{"compound": "GeO3Zn ilmenite", "method": "HSE06 hybrid DFT", "lattice constant a [Å]": 4.962, "lattice constant c [Å]": 13.90, "density [g/cm³]": 6.251, "mean distance to the nearest neighbour [Å]": 1.894, "shortest distance between two atoms [Å]": 1.868, "experiment": "a = 4.957, c = 13.86 Å (ilmenite type, high-pressure phase)"}
{"compound": "CoRuSc2", "space_group": "Fm-3m", "system": "(110)-oriented surface, thickness t = 8.8 Å", "method": "HSE06 hybrid DFT", "density of states within about 0.2 eV of the Fermi level [states/eV per atom]": 0.583}
{"compound": "Sc2Se2Te", "space_group": "Immm", "system": "(100)-oriented surface, thickness t = 7.8 Å", "method": "TM", "ionization potential [eV]": 4.96}
{"compound": "Sn2Pt3S2Se8", "space_group": "P3m1", "system": "Br substituting for S (next to 3 Pt), 1 in 6", "method": "PET-OMat-S (machine-learned potential)", "remark": "doubtful: it includes the strain energy of another functional's geometry", "substitution energy [eV]": 0.19}
{"compound": "As3PS3Y8", "space_group": "R-3m", "system": "neutral P self-interstitial (P_i), 30-site supercell, all Δμ = 0 relative to the elemental phases", "method": "DFT-LDA", "remark": "doubtful: it includes the strain energy of another functional's geometry", "formation energy [eV]": -3.99}
{"compound": "CuF4Sr", "space_group": "I4/mcm", "system": "neutral missing F atom (v_F), 24-site supercell, all Δμ = 0 relative to the elemental phases", "method": "DFT (PBEsol)", "formation energy [eV]": 3.54}
{"compound": "Ag3Pd", "system": "(100)-oriented film, ~12 Å slab cut parallel to {0001} of the hexagonal parent structure, with Zn occupying the outermost Ag sites", "method": "DFT (PBEsol)", "density of states within about 0.2 eV of the Fermi level [states/eV per atom]": 0.378}
{"compound": "GaInO4Zn", "space_group": "R3m", "system": "Re dopant on a Zn site (Re_Zn), 1/4 substitution", "method": "PET-OMat-S (machine-learned potential)", "substitution energy [eV]": 4.89}
{"compound": "ordered Pb2BiI0.25Br0.75", "space_group": "R-3m", "method": "r2SCAN meta-GGA", "density of states within about 0.4 eV of the Fermi level [states/eV per atom]": 0.057, "energy of mixing from Pb2BiI and Pb2BiBr in the R-3m structure [meV/atom]": 4.056}
{"compound": "Al2Co3GaZn", "space_group": "C2/m", "method": "vdW-DF2", "density of states within about 0.4 eV of the Fermi level [states/eV per atom]": 0.521, "spin polarisation near the Fermi level [%]": 6.45, "largest spin moment on one atom [μB]": 0.239}
{"compound": "Ba5Nb4O15", "space_group": "P-3m1", "method": "revM06", "theoretical widest gap near the Fermi level [eV]": 6.182, "theoretical gap between filled and empty levels [eV]": 6.182, "experiment": "band gap = 3.59 eV (powder, UV-vis diffuse reflectance)"}
{"compound": "C3Hf6N4Zr", "space_group": "C2/m", "system": "neutral missing Hf atom (v_Hf) (next to 6 C), 42-site supercell, all Δμ = 0 relative to the elemental phases", "method": "MACE-MPA-0 (machine-learned potential)", "formation energy [eV]": 7.24}
{"compound": "Nb2PtSe6", "space_group": "C2/m", "system": "nanosheet, layer number N = 1", "method": "r²SCAN+D3(BJ)", "cleavage energy [J/m2]": 0.45}
{"compound": "CoNi9Pt2", "space_group": "P-3m1", "method": "MACE-MPA-0 (machine-learned potential)", "transverse speed of sound in a polycrystal [km/s]": 2.885, "elastic Debye temperature [K]": 421.6}
{"compound": "Rh3Bi2S2", "space_group": "R-3m", "method": "vdW-DF3-opt2", "density of states within about 0.4 eV of the Fermi level [states/eV per atom]": 0.519}
{"compound": "PdPtZn4", "space_group": "C2/m", "system": "(100)-oriented surface, thickness t = 16.2 Å", "method": "r2SCAN meta-GGA", "density of states within about 0.2 eV of the Fermi level [states/eV per atom]": 0.272}
{"compound": "Cu2FrRbTe2", "space_group": "Cm", "method": "PET-MAD-S 1.6 (machine-learned potential)", "bulk modulus [GPa]": 19}
{"compound": "ordered In0.5Ga0.5P", "space_group": "R-3m", "system": "(11-20)-oriented surface, thickness t = 9.9 Å", "method": "r²SCAN+rVV10", "surface energy [J/m2]": 0.89}
{"compound": "GeSbTa", "space_group": "P4/nmm", "system": "(100)-oriented surface, thickness t = 11.1 Å", "method": "mBEEF", "density of states within about 0.2 eV of the Fermi level [states/eV per atom]": 0.548}
{"compound": "ordered SnPtS3.5Te0.5", "space_group": "Cm", "system": "neutral Sn on the Pt site (Sn_Pt), 24 atoms/cell", "method": "HSE06 hybrid DFT", "mean outward shift of the defect site's first shell of neighbours [Å]": 0.169, "largest shift of a host atom [Å]": 0.203}
{"compound": "AlLuSi", "space_group": "Cmcm", "method": "DFT (PBEsol)", "formation energy [eV/atom]": -0.64}
{"compound": "Co8Nb3Pt", "space_group": "P3m1", "system": "Mo dopant on a Nb site (Mo_Nb) (next to 12 Co, 1 Nb and 3 Pt), 1/9 substitution", "method": "DFT (PBEsol)", "remark": "not the ground state", "lattice constant a [Å]": 4.665, "lattice constant c [Å]": 7.637, "mean distance from the doped site to its 16 nearest neighbours [Å]": 2.750, "change in volume per atom [%]": -0.419}
{"compound": "BiCu2La5", "space_group": "I4/mcm", "system": "Ca dopant on a La site (Ca_La) (12-fold site), 1/20 substitution", "method": "DFT (PBEsol)", "remark": "doubtful: the cells may differ in a second way, such as a distortion that only some of them made, so their differences needn't come from the stated change", "substitution energy [eV]": -0.05}
{"compound": "Ag2CaGa", "space_group": "R-3m", "system": "(10-10)-oriented surface, thickness t = 5.2 Å", "method": "r²SCAN+D3(BJ)", "surface energy [J/m2]": 0.90}
{"compound": "TaNb3W2C3", "space_group": "P3m1", "system": "neutral Ta-on-W antisite (site 1 of 2), 36-atom cell", "method": "r2SCAN meta-GGA", "density of states within about 0.4 eV of the Fermi level [states/eV per atom]": 0.365}
{"compound": "AuGaSe2", "space_group": "P42/m", "system": "neutral Au-on-Se antisite, 32-atom cell", "method": "PBEsol+D3(BJ)", "remark": "doubtful: the moment doesn't fit the electron count, so bands are partly filled on this k-mesh", "net spin moment of the cell [μB]": 0.750, "largest spin moment on one atom [μB]": 0.062}
{"compound": "BaSe2Zn", "space_group": "Pnma", "method": "HSE06 hybrid DFT", "lattice constant a [Å]": 7.281, "lattice constant b [Å]": 4.230, "lattice constant c [Å]": 15.39, "density [g/cm³]": 5.053, "mean distance to the nearest neighbour [Å]": 2.618, "shortest distance between two atoms [Å]": 2.374}
{"compound": "CuRh3", "space_group": "R-3m", "system": "(11-20)-oriented surface, thickness t = 5.3 Å", "method": "BEEF-vdW", "remark": "doubtful: it includes the strain energy of another functional's geometry", "surface energy [J/m2]": 2.29}
{"compound": "WRh", "space_group": "P4/mmm", "system": "(110) surface, 11.6 Å film", "method": "r2SCAN meta-GGA", "density of states within about 0.2 eV of the Fermi level [states/eV per atom]": 0.730}
{"compound": "AlMgY", "space_group": "P6_3/mmc", "method": "r2SCAN meta-GGA", "density of states within about 0.2 eV of the Fermi level [states/eV per atom]": 0.295}
{"compound": "MoN2Zr", "space_group": "Pnma", "system": "C dopant on a N site (C_N) (next to 3 Mo and 3 Zr), 1/16 substitution", "method": "DFT (PBEsol)", "density of states within about 0.4 eV of the Fermi level [states/eV per atom]": 0.290}
{"compound": "AlCu2Pt", "space_group": "P4/mmm", "method": "vdW-DF3-opt2", "density of states within about 0.4 eV of the Fermi level [states/eV per atom]": 0.367}